DFT-PBEsol predicts that MnNi6Pt in P4/mmm, #123 has a lattice constant a of 3.553 Å, a lattice constant c of 7.128 Å, a density of 11.11 g/cm³ and a mean distance to the nearest neighbour of 2.489 Å. DFT-r2SCAN gives NiO6Sr2Te in I4/m, #87 (+1% uniaxial strain along [001]) (remark: not the ground state) a lattice constant a of 5.532 Å, a lattice constant c of 8.113 Å, a density of 6.119 g/cm³, a mean distance to the nearest neighbour of 2.072 Å, a shortest distance from Sr to its first shell of neighbours of 2.593 Å and a longest distance from Sr to its first shell of neighbours of 2.768 Å. Experimentally, unstrained NiO6Sr2Te (monoclinic distorted perovskite, C2/m) has a density of 6.15 g/cm³ (X-ray density, X-ray diffraction). DFT-PBE gives NbO6Pb2Ru in P4/mmm, #123 (-0.75% biaxial strain in the (001) plane) a lattice constant a of 4.023 Å, a lattice constant c of 8.058 Å, a density of 8.971 g/cm³, a mean distance to the nearest neighbour of 2.141 Å, a shortest distance from Ru to its first shell of neighbours of 2.011 Å and a longest distance from Ru to its first shell of neighbours of 2.048 Å. DFT-PBE gives LuGa3 in Pm-3m (+4.5% uniaxial strain along [111]) a lattice constant a of 4.251 Å, a density of 8.323 g/cm³, a mean distance to the nearest neighbour of 2.950 Å, a shortest distance from Ga to its first shell of neighbours of 2.950 Å, a longest distance from Ga to its first shell of neighbours of 3.060 Å and a mean transverse strain of -1.020 %. As measured, unstrained LuGa3 (cubic AuCu3-type, Pm-3m) has a = 4.19 Å (powder X-ray diffraction). DFT-PBE predicts that O4SiZr in I-4m2, #119 (-1.2% biaxial strain in the (001) plane) has a lattice constant a of 3.708 Å, a lattice constant c of 10.07 Å, a density of 4.396 g/cm³, a mean distance to the nearest neighbour of 1.840 Å, a shortest distance from O to its first shell of neighbours of 1.760 Å and a longest distance from O to its first shell of neighbours of 1.879 Å. In experiments on unstrained O4SiZr (zircon (high), I41/amd), the density is 4.68 g/cm³. DFT-PBE gives AgAlMo2O8 in P2 (-4.5% biaxial strain in the (001) plane) a lattice constant a of 4.514 Å, a lattice constant b of 5.559 Å, a lattice constant c of 5.202 Å, a density of 5.787 g/cm³, a mean distance to the nearest neighbour of 1.864 Å and a shortest distance from Ag to its first shell of neighbours of 2.157 Å. DFT-PBEsol gives FeMnNi2 in Pmmm, #47 (+1.5% biaxial strain in the (010) plane) a lattice constant a of 2.514 Å, a lattice constant b of 3.482 Å, a lattice constant c of 5.023 Å, a density of 8.617 g/cm³, a mean distance to the nearest neighbour of 2.480 Å and a shortest distance from Fe to its first shell of neighbours of 2.478 Å. DFT-PBEsol gives Co3FeMnNi3 in P4mm, #99 (+2.25% biaxial strain in the (001) plane) a lattice constant a of 3.562 Å, a lattice constant c of 6.786 Å, a density of 8.944 g/cm³, a mean distance to the nearest neighbour of 2.442 Å, a shortest distance from Co to its first shell of neighbours of 2.418 Å and a longest distance from Co to its first shell of neighbours of 2.518 Å. DFT-PBEsol gives zinc-blende SZn in F-43m, #216 a lattice constant a of 5.351 Å, a density of 4.225 g/cm³ and a mean distance to the nearest neighbour of 2.317 Å. Experimentally, it has a = 5.41 Å (cubic, 300 K) and a density of 4.1 g/cm³ (sphalerite). DFT-r2SCAN predicts that Al2Si2Sr in P-3m1, #164 (at 2 GPa) has a lattice constant a of 4.152 Å, a lattice constant c of 7.352 Å, a density of 2.992 g/cm³, a mean distance to the nearest neighbour of 2.633 Å, a shortest distance from Si to its first shell of neighbours of 2.507 Å and a longest distance from Si to its first shell of neighbours of 2.559 Å. When Al2Si2Sr (trigonal CaAl2Si2-type, P-3m1) at ambient pressure is measured, a = 4.19, c = 7.429 Å (powder XRD). DFT-PBE predicts that antiperovskite Ca3OSn in Pm-3m, #221 has a lattice constant a of 4.838 Å, a density of 3.738 g/cm³, a mean distance to the nearest neighbour of 2.620 Å, a shortest distance from O to its first shell of neighbours of 2.419 Å and a longest distance from O to its first shell of neighbours of 2.419 Å. In the lab, it shows a = 4.834 Å (diffraction). DFT-PBE gives Mo5Ag in P2/m a lattice constant a of 2.702 Å, a lattice constant b of 4.495 Å, a lattice constant c of 7.959 Å, a density of 10.10 g/cm³, a mean distance to the nearest neighbour of 2.697 Å and a β of the conventional cell of 91.89 °. PBE+D3(BJ) predicts that ordered GaSe0.5S0.5 in P-6m2, #187 (+1% uniaxial strain along [1-100]) has a lattice constant a of 3.718 Å, a lattice constant c of 15.67 Å, a density of 4.461 g/cm³, a mean distance to the nearest neighbour of 2.418 Å, a shortest distance from S to its first shell of neighbours of 2.381 Å and a longest distance from S to its first shell of neighbours of 2.389 Å. DFT-PBEsol gives ordered InP0.5Sb0.5 in P3m1, #156 a lattice constant a of 4.368 Å, a lattice constant c of 7.220 Å, a density of 5.322 g/cm³, a mean distance to the nearest neighbour of 2.622 Å, a shortest distance from In to its first shell of neighbours of 2.553 Å and a longest distance from In to its first shell of neighbours of 2.824 Å. DFT-PBE predicts that CoMn2NiSb2 in R3m, #160 (-0.8% biaxial strain in the (11-20) plane) has a lattice constant a of 4.118 Å, a lattice constant c of 20.19 Å, a density of 7.857 g/cm³, a mean distance to the nearest neighbour of 2.508 Å, a shortest distance from Ni to its first shell of neighbours of 2.524 Å and a longest distance from Ni to its first shell of neighbours of 2.552 Å. DFT-PBE gives Ga3Al2As4Sb in R3m a lattice constant a of 4.125 Å, a lattice constant c of 50.60 Å, a density of 4.573 g/cm³ and a mean distance to the nearest neighbour of 2.502 Å. DFT-PBE predicts that CoLi2MnP2 in P-4m2, #115 (-1% biaxial strain in the (001) plane) has a lattice constant a of 3.668 Å, a lattice constant c of 5.928 Å, a density of 3.950 g/cm³, a mean distance to the nearest neighbour of 2.352 Å, a shortest distance from Li to its first shell of neighbours of 2.615 Å and a longest distance from Li to its first shell of neighbours of 2.758 Å. DFT-PBE predicts that L12 Ag3Mg has a lattice constant a of 4.161 Å, a density of 8.018 g/cm³ and a mean distance to the nearest neighbour of 2.942 Å. In the lab, it shows a = 4.109 Å (diffraction). DFT-PBEsol predicts that HfMoCSi in R3m has a lattice constant a of 3.185 Å, a lattice constant c of 19.06 Å, a density of 9.357 g/cm³ and a mean distance to the nearest neighbour of 2.277 Å. rev-vdW-DF2 predicts that Al4In2N5P in P3m1, #156 has a lattice constant a of 3.163 Å, a lattice constant c of 19.03 Å, a density of 4.417 g/cm³ and a mean distance to the nearest neighbour of 1.990 Å. DFT-PBE gives rock-salt NZr in Fm-3m, #225 a lattice constant a of 4.601 Å, a density of 7.178 g/cm³ and a mean distance to the nearest neighbour of 2.300 Å. When it is measured, a = 4.577 Å (fcc) and the density is 7.3 g/cm³ (rocksalt, X-ray density). PBE+U predicts that LiCoVF6 in P321 has a lattice constant a of 8.763 Å and a lattice constant c of 4.571 Å. DFT-PBEsol gives SnSi4C3Ge2 in R3m a lattice constant a of 3.460 Å, a lattice constant c of 44.04 Å, a density of 4.500 g/cm³, a mean distance to the nearest neighbour of 2.009 Å, a shortest distance from Sn to its first shell of neighbours of 2.146 Å and a longest distance from Sn to its first shell of neighbours of 2.146 Å. DFT-PBEsol gives WMoSi4 in P4/mmm a lattice constant a of 3.198 Å, a lattice constant c of 7.821 Å, a density of 8.141 g/cm³, a mean distance to the nearest neighbour of 2.592 Å, a shortest distance from Si to its first shell of neighbours of 2.574 Å and a longest distance from Si to its first shell of neighbours of 2.624 Å.